## CoLi<sub>2</sub>Br<sub>4</sub> (No. 65)
r2SCAN+U results
density ρ: 4.04 g/cc
E<sub>hull</sub> (compound itself excluded from the hull): 6 meV atom⁻¹

## AlKICl<sub>3</sub> (No. 33)
r²SCAN results
density ρ: 2.56 g/cc
E<sub>hull</sub> (compound itself excluded from the hull): 12 meV atom⁻¹
cohesive energy E<sub>c</sub>: 3.40 eV atom⁻¹

## SnMgBa (No. 129)
r²SCAN results
heat of formation: -0.70 eV atom⁻¹

## Mg2NCl (P3m1)
r²SCAN results
density ρ: 2.75 g/cc
cohesive energy E<sub>c</sub>: 3.75 eV atom⁻¹

## Se (selenium) (No. 148)
HSE results
theoretical band gap: 2.05 eV
observed: band gap 1.9 eV (rhombohedral (Se6 rings))

## Mg2Mn3Si5N10 (Cm)
r²SCAN results
heat of formation: -1.12 eV atom⁻¹

## L21 AlZrPd<sub>2</sub>
r²SCAN results
density ρ: 8.30 g/cc
E<sub>hull</sub> (compound itself excluded from the hull): 27 meV atom⁻¹
cohesive energy E<sub>c</sub>: 5.20 eV atom⁻¹
N(E<sub>F</sub>): 0.64 per eV per atom

## GaCsTe<sub>2</sub> (No. 15)
r2SCAN+rVV10 results
heat of formation: -0.89 eV atom⁻¹

## tetragonal Na3PS4 (P-421c)
HSE results
theoretical min. direct gap: 3.44 eV
density ρ: 2.19 g/cc
E<sub>hull</sub> (compound itself excluded from the hull): -44 meV atom⁻¹
observed: band gap 4.05 eV (powder, UV-vis diffuse reflectance); Na3PS4 (cubic, I-43m): density 2.2 g/cm³ (approximate value)

## Mg(HSO<sub>4</sub>)<sub>2</sub> (magnesium hydrogen sulfate) (No. 14)
HSE06+D3 results
magnetization M: 0.00 μ_B/atom

## Rb2Cu3AlF12 (C2)
r²SCAN results
largest altermagnetic band splitting: 0.40 eV
mean altermagnetic band splitting: 0.054 eV
stabilization energy of the best altermagnetic state over the best non-altermagnetic state: 0.0 meV per magnetic atom

## spinel FeMn<sub>2</sub>O<sub>4</sub> (No. 141)
r²SCAN results
cell volume per atom: 10.7 Å3/atom

## Cs<sub>4</sub>K<sub>2</sub>O<sub>6</sub> (No. 71), gap: HSE06
the Bethe-Salpeter equation (on r2SCAN's bands) results
BSE binding energy of the lowest singlet exciton: 1.329 eV
energy offset ΔE of the lowest optically bright exciton from the lowest singlet state: 0.000 meV
total oscillator strength f<sub>tot</sub> of the first bright exciton: 0.11 per nm³
oscillator strength of the first bright exciton along its strongest polarization direction: 0.3 per nm³
singlet–triplet exchange splitting of the lowest exciton: 876.0 meV

## HfFeCl<sub>6</sub> (No. 148)
r2SCAN+rVV10 results
magnetization M: 0.50 μ_B/atom

## WCl<sub>4</sub> (tungsten tetrachloride) (No. 43)
r2SCAN+U+rVV10 results
heat of formation: -0.96 eV atom⁻¹
observed: WCl4 (C2/m): formation enthalpy -443 kJ/mol (298 K)

## Pt<sub>2</sub>Rh<sub>10</sub>As<sub>3</sub> (No. 65)
r²SCAN results
shear modulus: 83 GPa
Young modulus: 222 GPa